DFT results

Crystal, Space group, Case, measured, Theory, Remark, Result
NbPbO3, #221, -, -, SevenNet-l3i5 (machine-learned potential), -, volume 14.0 A^3/atom
PbSrAsBr, #25, lattice fixed to that of SrPbAsI, -, GLLB-SC, -, calculated electronic band gap 1.09 eV
vacancy-ordered double perovskite TiCs2Cl6, -, external pressure of 6 GPa, -, PBEsol, -, frequency of the lowest Γ-point optical mode (negative values denote imaginary frequencies) 74.57 cm⁻¹
rutile GeO2, P42/mnm, started as Pnnm, volume = 9.20 Å³/atom (diffraction), MACE-MPA-0 (machine-learned potential), -, volume 9.7 A^3/atom
NbSSe, #187, -, -, PBE, -, DOS within ~0.2 eV of EF 0.847 states/eV per atom
monoclinic ZrO2, -, under biaxial strain of -1.5% in the (001) plane, "unstrained ZrO2 (monoclinic, P21/c): band gap = 5.83 eV (direct)", HSE06@PBE, -, calculated electronic band gap 5.65 eV
KLaZr2O6, I-42m, -, -, PBE, -, volume 14.1 A^3/atom
CrIn6O12, #148, -, -, r2SCAN, -, calculated electronic band gap 1.08 eV
Mo2Nb3CN4, #38, under biaxial strain of +1.5% in the (001) plane, -, RPBE, -, volume 11.1 A^3/atom
w-AlN, -, under biaxial strain of +3% in the (0001) plane, unstrained AlN (P63mc): electronic permittivity = 4.6, PBEsol, -, one-third of the trace of the high-frequency dielectric tensor 4.659
TaGe, #216, -, -, r2SCAN, -, DOS within ~0.2 eV of EF 0.687 states/eV per atom; avg. Fermi velocity vF 4.361 10⁵ m/s
2H-WSe2, -, -, -, LDA, -, frequency of the lowest Γ-point optical mode (negative values denote imaginary frequencies) 25.67 cm⁻¹
BiTe, Fm-3m, +1% biaxial strain in the (110) plane, -, GFN1-xTB (tight binding), -, "E_strained − E_unstrained 1.175 meV/atom; average in-plane normal stress (+ tensile, − compressive) 0.642 GPa"
V2O5, P21/c, -, -, PBEsol, -, effective mass of electrons 0.98 m_0
L12 Ni3Fe, Pm-3m, at 2.5 GPa, "Ni3Fe (Pm-3m) at ambient pressure: ordered moment = 3 μB (for Fe, ordered alloy, approximate value, neutron scattering)", PBEsol, -, DOS within ~0.2 eV of EF 0.754 states/eV per atom; avg. Fermi velocity vF 2.881 10⁵ m/s; degree of spin polarisation around EF -58.83 %; maximum local spin moment 2.815 Bohr magnetons; Drude plasma energy ħω_p averaged over directions 5.918 eV; directionally averaged resistivity–mean free path product 8.412 10⁻¹⁶ Ω m²
rhombohedral LaGaO3, #167, under biaxial strain of -1.2% in the (0001) plane, unstrained LaGaO3 (R-3c): volume = 11.91 Å³/atom (diffraction), r2SCAN, -, volume 11.6 A^3/atom
ZrSi2, #70, -, -, PW91, -, DOS within ~0.2 eV of EF 0.337 states/eV per atom
Fe2InAgTe4, #121, -, -, PBEsol, -, E_f 0.05 eV atom⁻¹
ordered In0.5Ga0.5As, #39, -, -, MACE-MPA-0 (machine-learned potential), -, volume 26.7 A^3/atom
ordered Ba0.5Sr0.5PtAs, #164, "uniaxial ε_[11-20] = -3%, ε⊥ = 0", -, PBEsol, -, mean nearest-neighbour distance 2.722 Å; min. Pt–1NN distance 2.426 Å; maximum distance from Pt to its first-shell neighbors 2.437 Å
ordered Ga0.5In0.5N, #156, -, -, MACE-MPA-0 (machine-learned potential), -, volume 13.8 A^3/atom
InAlP2, P3m1, P3m1 order with 33% unlike pairs, -, HSE06, doubtful: it includes the strain energy of another functional's geometry, configurational energy relative to the ordered P3m1 structure containing 17% unlike pairs -1.996 meV/atom
TiSiAs2O, Cm, -, -, PBEsol, -, volume 17.1 A^3/atom
WHfO4, #7, -, -, MS2, doubtful: it includes the strain energy of another functional's geometry, E_f -2.49 eV atom⁻¹
AlZr, #221, lattice fixed to that of ZrRh, "unstrained AlZr (Cmcm): band gap = 0 eV (metallic, no gap)", PBE, -, calculated electronic band gap 0.00 eV
demicheleite-(I) (BiSI), -, uniaxially strained by -1.5% along [100], unstrained BiSI (Pnma): volume = 29.62 Å³/atom (diffraction), r2SCAN+rVV10, -, volume 30.7 A^3/atom
ZnHgSnTe3, #8, -, -, r2SCAN, -, D_calc 6.091 g/cm^3; mean nearest-neighbour distance 2.738 Å; a-axis lattice constant 14.08 Å; b-axis lattice constant 4.446 Å; lattice parameter c 7.065 Å; conventional-cell β 108.9 deg
ordered Mg0.5Cd0.5Sn0.5Ge0.5O3, #146, under biaxial strain of -3% in the (0001) plane, -, PBEsol, -, "mh* (harmonic average over directions) 1.635 m_0; E_strained − E_unstrained 24.24 meV/atom; average in-plane normal stress (+ tensile, − compressive) -11.94 GPa"
LaNi2Si2, I4/mmm, on the lattice of LaNi2Ge2, -, PBE, -, DOS within ~0.2 eV of EF 0.785 states/eV per atom
ZnHgFeCr, #99, external pressure of 6 GPa, -, PBE, not the ground state, DOS within ~0.2 eV of EF 0.682 states/eV per atom; avg. Fermi velocity vF 2.511 10⁵ m/s; degree of spin polarisation around EF -48.83 %; maximum local spin moment 3.535 Bohr magnetons
ordered Sn0.5Ge0.5AlO3, #146, under biaxial strain of +1.2% in the (0001) plane, -, MACE-MPA-0 (machine-learned potential), -, "E_strained − E_unstrained 3.718 meV/atom; average in-plane normal stress (+ tensile, − compressive) 4.589 GPa"
Pt2PdNiGe4, Pm, at 4.5 GPa, -, PBE, -, volume 15.5 A^3/atom